DFT results

- AgInI2, sheet, +1.6% uniaxial strain along a shortest lattice vector, other dimensions held: HSE06@PBE ionization energy 6.00 eV
- TiSn$_2$O$_6$ (titanium tin oxide) in C2: PBEsol frequency of the lowest Γ-point optical mode (negative values denote imaginary frequencies) 137.0 cm^-1, ⟨ε$_∞$⟩ 4.338, orientationally averaged refractive index in the long-wavelength limit 2.083
- LaMnSi (lanthanum manganese silicide) in P4/nmm, ferromagnetic (100) sheets with alternating magnetization: PBEsol V/N 20.2 Å^3/atom
- Hf$_2$VCo intermetallic in P4/mmm: MACE-MPA-0 (machine-learned potential) frequency of the lowest Γ-point optical mode (negative values denote imaginary frequencies) 73.96 cm^-1
- Pt3 S2 Se6 Ta1 in Pm: LDA (remark: doubtful) near-Fermi-level density of states (DOS, window half-width ≈ 0.4 eV) 0.267 states/eV per atom
- InGaO$_3$ (indium gallium oxide) in I4/mcm, at 7.5 GPa: HSE06@PBE theoretical bandgap energy 1.95 eV; vs measured: InGaO3 (β-Ga2O3 type, C2/m) at ambient pressure: band gap = 3.3 eV (approximate)
- La$_2$LuAlO$_6$ (lanthanum lutetium aluminum oxide) in R3: r²SCAN formation energy from the elements -3.54 eV/atom
- SnZn2PSb in P4mm: PET-OMat-S (machine-learned potential) C$_{11}$ 46.99 GPa, C$_{12}$ 29.95 GPa, C$_{13}$ 33.58 GPa, C$_{33}$ 57.67 GPa, C$_{44}$ -13.42 GPa
- cubic BaTiO3 in Pm-3m: r2SCAN+rVV10 V/N 12.6 Å^3/atom; vs measured: volume = 13.14 Å³/atom (298 K, diffraction)
- FeNiBAs in Pm, at 6 GPa: PBEsol near-Fermi-level density of states (DOS, window half-width ≈ 0.2 eV) 0.552 states/eV per atom, spin polarization P close to the Fermi level -21.56 %, maximum spin magnetic moment on a single atom 0.794 Bohr magnetons
- NaLiW2O4 in C2/m: PET-OMat-S (machine-learned potential) V/N 10.9 Å^3/atom
- Ti in Fm$\bar{3}$m: GFN1-xTB (tight binding) V/N 18.4 Å^3/atom; vs measured: Ti (P63/mmc): volume = 17.66 Å³/atom (diffraction)
- LaF$_3$ (lanthanum fluoride) in Pnma: r2SCAN+D3(BJ) V/N 14.2 Å^3/atom; vs measured: LaF3 (P-3c1): volume = 13.69 Å³/atom (diffraction)
- HfWCN in P3m1, +1% uniaxial strain along [0001]: PBEsol V/N 11.1 Å^3/atom
- SnS2, sheet, +2% biaxial strain in its plane: PBE+D3 hole eff. mass (directional harmonic avg.) 0.478 m₀
- NbP (niobium phosphide) in I4$_1$md: PET-OMat-S (machine-learned potential) compression modulus 181 GPa; vs measured: bulk modulus = 207 GPa (synchrotron XRD in a diamond anvil cell)